{"formula": "Rb₂Nb₃₄Sb₉Te₄I₂", "sg": "Imm2, no. 44", "xc": "r2SCAN+rVV10", "volume [Å³/atom]": 22.0}
{"formula": "Bi₃SbS₆", "sg": "P2₁/m, no. 11", "xc": "r2SCAN+D4", "volume [Å³/atom]": 25.5}
{"formula": "Sr29La2O32", "sg": "I4/mmm", "xc": "r2SCAN meta-GGA", "volume [Å³/atom]": 17.4}
{"formula": "La₉C₄₈O₈", "sg": "R-3m, no. 166", "xc": "r2SCAN+rVV10", "volume [Å³/atom]": 12.0}
{"formula": "PbHg₆Al₈Te₂₀", "sg": "I-4, no. 82", "xc": "r2SCAN meta-GGA", "volume [Å³/atom]": 33.6}
{"formula": "α-PbO2-type SnO2", "sg": "Pbcn", "xc": "r2SCAN+rVV10", "volume [Å³/atom]": 11.8, "experimental value": "SnO2 (P42/mnm): volume = 11.91 Å³/atom (diffraction)"}
{"formula": "Sr₅Nb₁₆O₃₂", "sg": "C2, no. 5", "xc": "r2SCAN meta-GGA", "volume [Å³/atom]": 14.4}
{"formula": "FrPaS3", "sg": "Pm-3m", "xc": "r2SCAN+rVV10", "volume [Å³/atom]": 29.5}